MnPS3 [C2/m] by LDA => largest spin moment on one atom 3.994 μB [experimental value: ordered moment = 4.43 μB (monoclinic layered, antiferromagnetic, for Mn, neutron powder diffraction)]
Suzuki-type Li₆FeCl₈ by LDA => volume 16 Å³ per atom
Cd2SSe [P-4m2] by PBE+rVV10L => computed band gap 0.7 eV
rhombohedral Cs₂Tl₂I₃Cl₃ [R3m], +1% biaxial strain in (0001), no Poisson relaxation by SevenNet-l3i5 (machine-learned potential) => energy relative to the unstrained cell 0.770 meV/atom, mean in-plane stress, positive in tension 0.282 GPa
SrPd2P2 [I4/mmm] by rev-vdW-DF2 => volume 18 Å³ per atom [experimental value: volume = 17.48 Å³/atom (diffraction)]
cubic NaNi₂ [Fd3̄m] by PBEsol => density 5.746 g/cm³, mean distance to the nearest neighbour 2.569 Å, lattice constant a 6.872 Å, mean distance from the Ni site to its 6 nearest neighbours 2.430 Å
NbW2Ge3Si3 [I4mm] by PET-OMat-S (machine-learned potential) => lowest optical phonon at the zone centre (negative if imaginary) 92.86 cm⁻¹
HfZrSn₂S₈, freestanding sheet, fixed HfZrSn₂Se₈ cell by LDA => ionization potential 6.9 eV
tetragonal ordered ZnTe₀.₅Se₀.₅ [P4̄m2], -1% isotropic strain within the (100) plane by PBE => energy relative to the unstrained cell 1.634 meV/atom, mean in-plane stress, positive in tension -0.988 GPa
Ta2V3CN4 [Cm], on the lattice of Ta2Nb3CN4 by PBE+rVV10L => density of states within about 0.2 eV of the Fermi level 0.517 states/eV per atom
SrGeCrNbO6 [F-43m], on the lattice of SrSnCrNbO6 by r2SCAN => net magnetic moment 0.3 μB per atom
trigonal Ge₃Si₂C [P3m1], +2% isotropic strain within the (112̄0) plane by PBEsol => lattice constant a 3.760 Å, lattice constant c 9.330 Å, density 4.225 g/cm³, mean distance to the nearest neighbour 2.177 Å, shortest distance from Si to its first shell of neighbours 1.906 Å, longest distance from Si to its first shell of neighbours 2.452 Å